Calculated properties

[r²SCAN] Al5PAs2Sb2 (R3m, rhombohedral): calculated widest DOS gap near the Fermi level E_F = 0.960 eV, calculated energy separation between the highest filled and lowest empty states = 0.960 eV
[r2SCAN+rVV10] Mg2Ni3O8 (C2/m, monoclinic): calculated widest DOS gap near the Fermi level E_F = 1.161 eV, calculated energy separation between the highest filled and lowest empty states = 1.161 eV
[r²SCAN] cotunnite hafnium oxide (Pnma, orthorhombic), indium substitutional on hafnium (InHf), 1/8 substitution (remark: doubtful): substitution energy = 8.11 eV
[RS-DDH] MnAlF5 (Cmcm, orthorhombic): calculated widest DOS gap near the Fermi level E_F = 8.660 eV, calculated energy separation between the highest filled and lowest empty states = 8.660 eV, maximum site-projected spin moment = 4.681 Bohr magnetons [expt.: MnAlF5 (phase not stated): ordered moment 4.05 μB (for Mn, 1.2 K)]
[PET-MAD-S 1.6 (machine-learned potential)] Sn2SeTe (Pmc21, orthorhombic): heat of formation = -0.35 eV per atom
[r2SCAN+SOC] VMoC (P3m1, trigonal), neutral missing vanadium atom (Va_V), 27-atom host supercell: density of states N(E) averaged over approximately E_F ± 0.4 eV = 0.548 states/eV per atom
[r2SCAN+D3(BJ)] K2SnSeTe (P-1, triclinic), phosphorus substitutional on selenium (PSe), 1/6 substitution (remark: doubtful: the moment doesn't fit the electron count, so bands are partly filled on this k-mesh): net spin magnetic moment per cell = 0.739 Bohr magnetons, maximum site-projected spin moment = 0.066 Bohr magnetons
[r2SCAN+D3(BJ)-ATM] Ta3Nb5P8 (Amm2, orthorhombic), neutral tantalum-on-niobium antisite (TaNb) (site 2 of 4), 32 atoms per supercell, pure elements as reference: formation enthalpy = 0.16 eV
[DFT-LDA] Ir2Co2NiAl5, (110) film, about 8 Å thick ({101} on the underlying tetragonal axes), with Ag for the outermost Al: total magnetic moment per atom = 0.08 μ_B/atom
[HISS] Nb2C, (010) film, about 8 Å thick, with Ti for the outermost Nb (remark: doubtful: this k-mesh is coarse for a metal): workfunction = 3.23 eV
[HSE] FeCo3Pd2 (P3m1, trigonal): total magnetic moment per atom = 1.68 μ_B/atom
[r²SCAN] Cu3Ti-type Cu3Sn: a = 4.287 Å, b = 5.484 Å, unit-cell parameter c = 4.787 Å, density ρ = 9.129 g/cc, avg. NN distance r_NN = 2.612 Å, average distance from Cu to its 12 nearest neighbors = 2.705 Å [expt.: a = 4.32, b = 5.49, c = 4.74 Å (diffraction, on the paper's own axes), density 8.9 g/cm³ (orthorhombic Cu3Ti type)]
[HISS] FeSeS (P21/c), (010) surface, 8.3 Å film (remark: doubtful: the k-points may have missed a band edge, or a crossing of bands): calculated E_gap = 2.16 eV
[PET-OMAD-S (machine-learned potential)] BaCa2Sn (Cmcm, orthorhombic): heat of formation = -0.49 eV per atom
[HSE] Sc2S2Te(010) surface (Immm, orthorhombic), 12.6 Å thick: avg. NN distance r_NN = 2.584 Å, slab thickness between the outermost nuclei = 11.33 Å, shortest interatomic distance d_min = 2.445 Å
[DFT-LDA] Sr2MgSn (Fm-3m), (110) surface, 11.3 Å film: workfunction = 3.06 eV
[HSE] Ge2TeSe2S4 (C2/m) (remark: doubtful: it includes the strain energy of another functional's geometry): heat of formation = -0.02 eV per atom
[HSE12s] CoNi2Al2 (R-3m), (10-11) surface, 9.1 Å film: density of states N(E) averaged over approximately E_F ± 0.2 eV = 0.247 states/eV per atom, spin polarisation in the vicinity of the Fermi level = 0.35 %, maximum site-projected spin moment = 1.840 Bohr magnetons
[DFT-LDA] ScNi4Ga (F-43m): density of states N(E) averaged over approximately E_F ± 0.4 eV = 0.756 states/eV per atom
[r2SCAN+SOC] Y5Pd4In (P4/mmm, tetragonal), lanthanum substitutional on yttrium (LaY) (14-fold site), 1/20 substitution (remark: doubtful: it includes the strain energy of another functional's geometry): substitution energy = 0.33 eV
[SevenNet-l3i5 (machine-learned potential)] BaNb7O9 (P4/mmm, tetragonal), chlorine substitutional on oxygen (ClO) (site 1 of 4), 1/18 substitution: substitution energy = 2.31 eV
[TASK] CaLa2In (P4/mmm, tetragonal): density of states N(E) averaged over approximately E_F ± 0.4 eV = 0.763 states/eV per atom
[HSE] boron nitride (F-43m, cubic), indium substitutional on boron (InB), 1/27 substitution: calculated widest DOS gap near the Fermi level E_F = 5.339 eV, calculated energy separation between the highest filled and lowest empty states = 5.339 eV [expt.: undoped BN (cubic, F-43m): band gap 6.4 eV]
[r²SCAN] PtNiCu2 (I4/mmm, tetragonal), iron substitutional on nickel (FeNi), 1/8 substitution (remark: doubtful: the cells may be in different spin or electronic states, so their differences needn't come from the stated change): avg. dopant–NN distance (12 neighbors) = 2.603 Å, relative change in volume per atom = 0.715 %